Ca2N in R-3m / SCAN / mean atomic volume 24 Å³/atom [observed: volume 24.02 Å³/atom (298 K, diffraction)]
beta-magnesium molybdate / r²SCAN+rVV10 / mean atomic volume 13 Å³/atom [observed: volume 13.23 Å³/atom (293 K, diffraction)]
K2Hg(CN)4 (potassium tetracyanomercurate) in Fd-3m / r²SCAN / theoretical VBM–CBM gap 6.3 eV
calcite-type vanadium borate / optB88-vdW / local spin moment on V 1.59 Bohr magnetons
PbCuAsS3 in Pmn21, on the r2SCAN structure / r²SCANh / theoretical VBM–CBM gap 1.6 eV [observed: band gap 1.31 eV (orthorhombic)]
L12 uranium trialuminide / r²SCAN+rVV10 / lattice constant a 4.276 Å [observed: a = 4.287 Å (cubic)]
Na2Ti3O7 (sodium trititanate) in P21/m, r2SCAN-optimized structure / DD-r²SCANH / theoretical E_g^dir 5.81 eV [observed: optical gap 3.7 eV (pristine, undoped, UV-vis diffuse reflectance)]
NaH in Fm-3m / LAK / theoretical E_g^dir 5.45 eV
CsCl-type thallium iodide / r²SCANh / heat of formation -0.8 eV/atom [observed: TlI (II, Cmcm): formation enthalpy -124 kJ/mol, or -0.643 eV/atom (298 K)]
MnP-type palladium monogermanide / PET-OMATPES (a learned potential that was trained on r²SCAN), at its own relaxed structure and not DFT's / heat of formation -0.4 eV/atom
orthorhombic CuGeO3 in Pmma, on the r2SCAN+U+rVV10 structure / G0W0@r²SCAN (remark: by VASP) / theoretical VBM–CBM gap 3.5 eV [observed: band gap 3.5 eV (orthorhombic chain germanate, optical absorption)]
CeCu2Si2 in I4/mmm / optB88-vdW / lattice constant a 4.104 Å / unit-cell parameter c 9.831 Å [observed: a = 4.1, c = 9.924 Å (ThCr2Si2 type, powder, 300 K, X-ray diffraction)]
hexagonal iron germanide in P6/mmm / HSE06 / lattice constant a 5.082 Å / unit-cell parameter c 4.221 Å [observed: a = 4.983, c = 4.049 Å (B35 (CoSn-type) kagome, above CDW transition, single crystal, 150 K, synchrotron single-crystal XRD)]
Bi2Fe4O9 in Pbam / r²SCAN0 / theoretical E_g^dir 5.08 eV [observed: Bi2Fe4O9 (Pbam): smallest direct gap 2.8 eV (film, optical)]
ZrSnS3 in Pnma / vdW-DF3-opt2 (remark: without LO-TO splitting) / highest Γ-point phonon frequency 329 cm^-1 [observed: highest zone-centre phonon 331.5 cm⁻¹ (single crystal, 5 K, Raman)]
sulvanite-type copper niobium sulfide / PBE+D3 / mean atomic volume 20 Å³/atom [observed: volume 20.80 Å³/atom (294 K, diffraction)]
rutile chromium dioxide in P42/mnm / vdW-DF3-opt2 / net spin moment 0.7 μ_B/atom [observed: saturation moment per atom 0.677 μB]
Ga4SnSe7 in Pc / HSEsol / mean atomic volume 26 Å³/atom [observed: volume 26.25 Å³/atom (293 K, diffraction)]
Lu5Ge3 in P63/mcm / r²SCAN / lattice constant a 8.240 Å / unit-cell parameter c 6.187 Å [observed: a = 8.24, c = 6.17 Å (hexagonal)]
Li2B4O7 (lithium tetraborate) in I41cd / r²SCANh / elastic stiffness constant C33 44.3 GPa / elastic stiffness constant C44 58.5 GPa / elastic stiffness constant C66 59.0 GPa [observed: C33 54.8 GPa, C44 58.5 GPa (tetragonal (4mm), single crystal), C66 46 GPa (single crystal)]
szomolnokite (FeSO4·H2O) in C2/c / HSEsol (remark: in its own antiferromagnetic order) / net spin moment 0.0 μ_B/atom
Fe2BP3O12 in P63/m / revPBE / local spin moment on Fe 3.79 Bohr magnetons
corundum-type vanadium sesquioxide in R-3c / rVV10 / local spin moment on V 1.16 Bohr magnetons [observed: ordered moment 1.2 μB (for V)]
LiCu3TiS4 in P-43m / revPBE / mean atomic volume 19 Å³/atom
CsSCN (cesium thiocyanate) in Pnma / HSE06+D3 / lattice constant a 7.916 Å / unit-cell parameter b 6.226 Å / unit-cell parameter c 8.297 Å [observed: a = 7.978, b = 6.332, c = 8.332 Å (diffraction, on the paper's own axes)]
CsGdZnTe3 in Cmcm, at the r2SCAN+rVV10 geometry / PBE0 / theoretical E_g^dir 2.80 eV [observed: band gap 2.13 eV (single crystal, single-crystal optical absorption)]
stannite-type copper cobalt tin sulfide / r²SCAN+D3 (remark: the highest polar mode's) / zone-center transverse-optic mode frequency ω_TO 352 cm^-1
Cr2O3 (chromia) in R-3c / r²SCAN0 / lattice constant a 4.942 Å / unit-cell parameter c 13.542 Å [observed: a = 4.961 Å (corundum, 298 K)]
zircon-type neodymium vanadate / HSE06 / NAC-corrected ω_max at Γ 977 cm^-1
cubic Laves phase GdPt2 / LAK / net spin moment 2.4 μ_B/atom [observed: saturation moment per atom 2.26 μB]
rocksalt zirconium carbide / r²SCAN+D4 / bulk modulus K 233 GPa [observed: bulk modulus 206 GPa (298 K)]
NaFeO2 (sodium ferrite) in Pna21 / revPBE+D3 / heat of formation -1.5 eV/atom [observed: formation enthalpy -698.3 kJ/mol (orthorhombic, 298 K)]